GGA-PBE gives PrBaLiTeO6 (F-43m) (remark: doubtful) a net magnetic moment of 0.20 μB per atom.
GGA-PBE gives cubic perovskite FeBaO3 a net magnetic moment of 0.70 μB per atom. When it is measured, the saturation moment per atom is 0.7 μB (cubic perovskite, powder, in a saturating field, magnetisation).
GGA-PBE predicts that CoLi8O6 (P63cm) (ε = +2% along [0001], all other strain components zero) (remark: doubtful) has a net magnetic moment of 0.07 μB per atom.
GGA-PBEsol gives Pd3Gd (Pm-3m) ((110) in-plane biaxial strain of +1.6%) a net magnetic moment of 1.78 μB per atom. As measured, unstrained Pd3Gd (cubic AuCu3 type, Pm-3m) has a saturation moment per atom of 1.75 μB (1.8 K, isothermal magnetisation).